Computed values

When YAl2 (Fd-3m) (+0.5% biaxial strain in the (001) plane) is calculated with PBE, the V/N is 20.5 Å^3/atom.
When Mn3 Ru1 Si4 (R3) (at 4 GPa) is calculated with PBE, the V/N is 11.8 Å^3/atom.
When MgZn2O3 (P3m1) (-1% biaxial strain in the (0001) plane) is calculated with PBEsol, the V/N is 11.7 Å^3/atom.
When Chevrel-phase Mo₆PbS₈ (-3% isotropic strain within the (0001) plane) is calculated with GFN1-xTB (tight binding), the V/N is 18.9 Å^3/atom. Experiment gives unstrained Mo6PbS8 (R-3) a volume of 18.63 Å³/atom (diffraction).
We ran LDA on La2 Sc1 Ti1 (Pmm2) and found that its V/N is 25.0 Å^3/atom.
When InAlO3 (R-3c) is calculated with MACE-MPA-0+D3(BJ) (machine-learned potential), the V/N is 10.0 Å^3/atom.
We ran PET-OMat-S (machine-learned potential) on Nb1 O6 Pb2 Ti1 (P4/mmm) (+2.4% isotropic strain within the (110) plane) and found that its V/N is 13.6 Å^3/atom.
We ran Stillinger-Weber (force field) on Cd2 S8 Se1 Te1 Zn8 (Pm) and found that its V/N is 22.0 Å^3/atom.
When beryllium fluoride (Fm3̄m) is calculated with PET-MAD-S 1.6 (machine-learned potential), the V/N is 7.7 Å^3/atom. Experiment gives BeF2 (P6222) a volume of 12.43 Å³/atom (diffraction).
We ran PBE on Co2 Sc3 Si3 (Cmcm) and found that its V/N is 15.7 Å^3/atom.
We ran PBE on As4 C1 Mo1 Ti4 (P3m1) (remark: doubtful) and found that its V/N is 15.6 Å^3/atom.
When Pb1 S2 Sn1 (R3̄m) is calculated with MACE-MPA-0 (machine-learned potential), the V/N is 26.2 Å^3/atom.
When BiTaO4 (Cmmm) is calculated with PBE, the V/N is 14.5 Å^3/atom. Experiment gives BiTaO4 (Pnna) a volume of 13.72 Å³/atom (diffraction).
When C1 Ge1 Si2 (P3m1) (-0.5% isotropic strain within the (0001) plane) is calculated with PBEsol, the V/N is 15.0 Å^3/atom.
We ran PBE+D3(BJ) on α-SnO (P4/nmm) and found that its V/N is 17.4 Å^3/atom. As measured, it has a volume of 17.46 Å³/atom (diffraction).
When scandium aluminate (R3c) (at 6 GPa) is calculated with AM05, the V/N is 9.5 Å^3/atom. As measured, ScAlO3 (Pnma) at ambient pressure has a volume of 9.30 Å³/atom (293 K, diffraction).
When GeS2 (P6222) is calculated with LDA, the V/N is 27.4 Å^3/atom. In experiments on GeS2 (I-42d), the volume is 22.88 Å³/atom (diffraction).
We ran PET-OMAD-S (machine-learned potential) on Mo1 O6 Zr1 (Pmm2) (-2% isotropic strain within the (100) plane) and found that its V/N is 14.9 Å^3/atom.
When Ga1 In1 N2 (P6̄m2) is calculated with GFN1-xTB (tight binding), the V/N is 14.6 Å^3/atom.
We ran PBE on FePtNi (P3m1) and found that its V/N is 13.1 Å^3/atom.
When La4 O9 Y2 (C2/m) is calculated with PBE, the V/N is 15.7 Å^3/atom.
When Si1 Sn1 (P6₃mc) (at 8 GPa) is calculated with CHGNet 0.3.0 (machine-learned potential), the V/N is 25.1 Å^3/atom.
When cubic LAO (-1% isotropic strain within the (111) plane) is calculated with PBE, the V/N is 11.0 Å^3/atom. As measured, unstrained LaAlO3 (Pm-3m) has a volume of 11.11 Å³/atom (diffraction).
When Al4 S1 Se1 Te2 (Pm) (+0.5% isotropic strain within the (100) plane) is calculated with PBE, the V/N is 29.3 Å^3/atom.
When infinite-layer CaFeO₂ (P4/mmm) is calculated with WC, the V/N is 11.5 Å^3/atom. When it is measured, the volume is 12.69 Å³/atom (diffraction).
We ran PBE on Mg3CdZn2O6 (P3m1) (+1% biaxial strain in the (0001) plane) and found that its V/N is 13.1 Å^3/atom.
When perovskite-type rubidium niobate (Amm2) is calculated with rev-vdW-DF2, the V/N is 14.0 Å^3/atom. Experimentally, it has a volume of 13.63 Å³/atom (300 K, diffraction).
When MnTaSe2Te2 (P-6m2) is calculated with rVV10 (remark: not the ground state), the V/N is 24.4 Å^3/atom.
We ran non-SCC DFTB (tight binding) on silica (Ima2) (+0.75% uniaxial strain parallel to [100]) and found that its V/N is 16.7 Å^3/atom. As measured, unstrained SiO2 (P3121) has a volume of 12.58 Å³/atom (diffraction).
We ran EAM (force field) on Ag1 Al2 Cu1 (P4mm) (+1.5% uniaxial strain parallel to [100]) and found that its V/N is 15.7 Å^3/atom.
We ran GFN1-xTB (tight binding) on cubic indium phosphide (F4̄3m) and found that its V/N is 26.7 Å^3/atom. As measured, it has a volume of 25.27 Å³/atom (diffraction).
We ran LDA on Ba2 Bi1 O6 Ta1 (I4/m) and found that its V/N is 15.3 Å^3/atom.